Computed values

Calculations on a phosphorus-for-sulfur substitution (P_S) (site 3 of 3) in a sheet of Pt2S3Se (1/18 substitution) with HSE06 yield a calculated widest gap near the Fermi level of 1.600 eV and a calculated gap between filled and empty levels of 0.000 eV. With evGW0@PBEsol, we obtain for Y substituting for Sc (site 1 of 2) in MgSc2GeO6 in R3 (1 in 14) a calculated widest gap near the Fermi level of 6.816 eV and a calculated gap between filled and empty levels of 6.816 eV. Calculations on RbSn2Br5 in Fmmm with LDA yield a calculated widest gap near the Fermi level of 2.151 eV and a calculated gap between filled and empty levels of 2.151 eV. In experiments on RbSn2Br5 (I4/mcm), the band gap is 3.08 eV (powder, diffuse reflectance). Calculations on a tin-for-gallium substitution (Sn_Ga) in CoGaB2O6 in R-3 (1/4 substitution) with HSE06 (remark: doubtful) yield a calculated widest gap near the Fermi level of 0.870 eV. With HSE06, we obtain for an arsenic-for-sulfur substitution (As_S) in Cd2HgS2Se in I-4m2 (1/10 substitution) a calculated widest gap near the Fermi level of 0.746 eV, a calculated gap between filled and empty levels of 0.000 eV and a largest spin moment on one atom of 0.206 μB. With r2SCAN, we obtain for AgC4N3 in Ima2 a calculated widest gap near the Fermi level of 3.715 eV and a calculated gap between filled and empty levels of 3.715 eV. With r2SCAN+rVV10, we obtain for fergusonite LuTaO4 in C2/c a calculated widest gap near the Fermi level of 4.594 eV and a calculated gap between filled and empty levels of 4.594 eV. Calculations on a phosphorus-for-oxygen substitution (P_O) (3-fold site) in RbH3O2 in Cc (1/12 substitution) with HSEsol yield a calculated widest gap near the Fermi level of 2.316 eV, a calculated gap between filled and empty levels of 1.535 eV, a net spin moment of the cell of 1 μB and a largest spin moment on one atom of 0.360 μB. With PBEsol, we obtain for a neutral aluminum vacancy defect (v_Al) (site 1 of 2) in Ga2AlP3 in Cm (36-atom host supercell) (remark: doubtful: the moment doesn't fit the electron count, so bands are partly filled on this k-mesh) a calculated widest gap near the Fermi level of 1.238 eV and a calculated gap between filled and empty levels of 0.000 eV. Calculations on a strontium-for-barium substitution (Sr_Ba) in BaPo in Fm-3m (1/16 substitution) with M06 yield a calculated widest gap near the Fermi level of 2.396 eV and a calculated gap between filled and empty levels of 2.396 eV. With HSE06, we obtain for Co substituting for Zn in ZnO in F-43m (1 in 16) (remark: doubtful) a calculated widest gap near the Fermi level of 1.937 eV. When undoped ZnO (zinc blende, F-43m) is measured, the band gap is 3.27 eV. With HSE06, we obtain for a neutral rhenium vacancy defect (v_Re) in a sheet of ReOF2 (32-atom host supercell) a calculated widest gap near the Fermi level of 0.444 eV.